First-principles data

Crystal  Symmetry  System  Method  Remark  Result  experiment
Cd3Al2SnO8  Cm, #8  -  DFT (LDA)  doubtful: it includes the strain energy of another functional's geometry  energy of formation -2.16 eV/atom  -
Pb3Sn2S2Se3  R3m, #160  (001)-plane biaxial strain: -1.5%  DFT-PBEsol  -  energy relative to the unstrained cell 2.838 meV/atom; mean in-plane stress, positive in tension -1.164 GPa  -
Sn2GeSi3N8  Pm  -  GLLB-SC  doubtful  hole mass (harmonic mean over directions) 1.974 m_e  -
GeSiO4  P-421m  -  PET-MAD-S 1.6 (machine-learned potential)  -  volume 8.5 Å³/atom  -
Ga2Al3P3As2  R3m, #160  (0001)-plane biaxial strain: +0.75%  DFT-PBE  -  strain normal to the (0001) plane -0.341 %  -
HfPbGeSiO8  P2, #3  -  mBJ  -  mean electron mass 0.43 m_e  -
boron nitride (BN)  -  ultrathin sheet, biaxially strained in plane by +1.5%  GFN1-xTB (tight binding)  -  lowest optical phonon at the zone centre (negative if imaginary) 707.1 cm⁻¹  -
Ga4PN3  P-43m, #215  -  GFN1-xTB (tight binding)  without LO-TO splitting  top optical phonon 409 cm-1  -
CdZnO2  R3m  -1% biaxial strain in the (11-20) plane  SevenNet-l3i5+D3(BJ) (machine-learned potential)  -  lowest optical phonon at the zone centre (negative if imaginary) 57.97 cm⁻¹  -
Sc3AlGaN5  Imm2, #44  +2.25% (010) biaxial strain, out-of-plane dimension fixed  hybrid DFT (HSE06)  -  computed band gap 1.98 eV  -
Ti2CuAl  Pmmm, #47  shear strain of +3% between the [001] and [100] directions  DFT-PBE  -  computed band gap 0.00 eV  -
MgGeO2  Cmc2_1, #36  -  r²SCAN+rVV10  -  computed smallest direct gap 2.755 eV  -
CuAlTi2O6  R3  -1.2% biaxial strain in the (0001) plane  AM05  -  computed band gap 1.05 eV  -
TiWCo4  R-3m, #166  -  MACE-MPA-0 (machine-learned potential)  -  bulk modulus 197 GPa  -
SnGeBi4Se8  C2/m, #12  -  DFT (LDA)  doubtful: the gap is so narrow that the bands may be inverted  hole mass (harmonic mean over directions) 0.155 m_e  -
NaSn2As2  R-3m, #166  -  PET-OMAD-S (machine-learned potential)  -  volume 25.5 Å³/atom  volume 25.55 Å³/atom (diffraction)